Simulation summary

According to PBEsol, GeSi5N8 (space group R-3m) (+1.5% biaxial strain in the (0001) plane) has a min. optical phonon freq. at Γ (imag. as negative) of 211.5 cm⁻¹, an average ε∞ of 5.658, a mean long-wavelength refractive index of 2.379 and a refractive index difference ne − no of -0.002. According to PBEsol, SnO2 (space group P3221) has a mean atomic volume of 16.7 Å3/atom. Experimentally, SnO2 (P42/mnm) has a volume of 11.92 Å³/atom (diffraction). According to PBE, ordered Ta0.5Nb0.5C (space group No. 187) has a unit cell dimension a of 3.705 Å, a c lattice constant of 4.429 Å, a ρ of 9.394 g/cm3, a mean nearest-neighbour (NN) spacing of 2.139 Å, a min. C–1NN distance of 2.139 Å and a largest C–ligand distance in the first coordination shell of 2.215 Å. At the PBEsol level, ordered Ta0.5Nb0.5Ru (space group No. 123) (+1.5% biaxial strain in the (001) plane) shows a computed band-gap energy of 0.00 eV. At the PW91 level, Sr2RuNbO6 (space group No. 123) (remark: doubtful: it includes the strain energy of another functional's geometry) shows an E_form of -2.53 eV/atom. According to LDA, ScBi2FeO6 (space group No. 146) (+2% biaxial strain in the (0001) plane) (remark: not the ground state; doubtful) has a hole effective mass (harmonic mean over directions) of 3.384 m_e. At the LDA level, rhombohedral double perovskite Ba2BiSbO6 (-1.6% biaxial strain in the (10-10) plane) shows a computed band-gap energy of 1.78 eV. According to PBE, Bi3Sb2Te5 (space group No. 166) has a computed band-gap energy of 0.00 eV. According to PBE, zirconium(IV) oxide (space group No. 29) (+3% uniaxial strain along [010]) has a largest Zr–ligand distance in the first coordination shell of 2.311 Å and an average Poisson strain of -0.806 %. According to LDA, TiMoSi2 (space group No. 25) (+0.75% biaxial strain in the (001) plane) has a mean atomic volume of 14.1 Å3/atom. According to LDA, In3AlP2As2 (space group No. 25) has a computed band-gap energy of 0.29 eV. According to PBEsol+D3, ordered AlSe0.75S0.25 (space group No. 156) has a conduction-band effective mass of 0.67 m_e.